TlSe₂ in I4/mcm, no. 140
functional: r2SCAN+rVV10
formation energy per atom: -0.21 eV atom⁻¹

YFe11Al in P4/nmm
functional: r²SCAN
volume: 13.7 Å3/atom

melilite-type Y₂Be₂SiO₇
functional: PBEsol ΔSCF, scaled to measurement
estimated energy of the first Ce³⁺ 4f–5d absorption band: 3.26 eV

KAl₅O₂N₄(001) surface in I4̄m2, no. 119
functional: r2SCAN+rVV10
ionisation potential from a semi-local functional: 0.98 eV
electron affinity at the semilocal level: -3.37 eV

BaPbS₂(105) surface in I4₁/amd, no. 141
functional: r2SCAN+rVV10
surface energy per unit area: 0.46 J/m2

CsSc₃O₂N₂ in P2₁/m, no. 11
functional: r2SCAN+rVV10
bulk modulus: 49 GPa

Tl4Sr8AuNb11O40 in P4/m
functional: r²SCAN
magnetic moment: 0.00 μ_B/atom

Cs2PdBi2 in Cmce, (111) surface
functional: r2SCAN+rVV10
surface energy per unit area: 0.37 J/m2

CuAl₃TeS₄ in P1, no. 1
functional: r²SCAN
volume: 22.0 Å3/atom

YbPdInGa in Pnma, no. 62
functional: r²SCAN
volumetric mass density: 9.49 g cm⁻³
energy relative to competing phases: 7 meV/atom
cohesion energy: 3.58 eV atom⁻¹
total DOS at the Fermi energy: 0.79 per eV per atom

Sr₂HfZrO₆ in P2₁/c, no. 14, Cuᵢ defect
functional: the study of a defect (r2SCAN, against HSE06's band edges)
defect formation energy (DFE) with EF at the center of the band gap, under defect-favoring growth conditions: 2.88 eV
mid-gap formation enthalpy ΔHf of the Cu interstitial (Δμ_Cu = 0 relative to the element): 2.88 eV

BaLa5Al2O2 in P4/mmm
functional: r2SCAN+rVV10
formation energy per atom: -1.41 eV atom⁻¹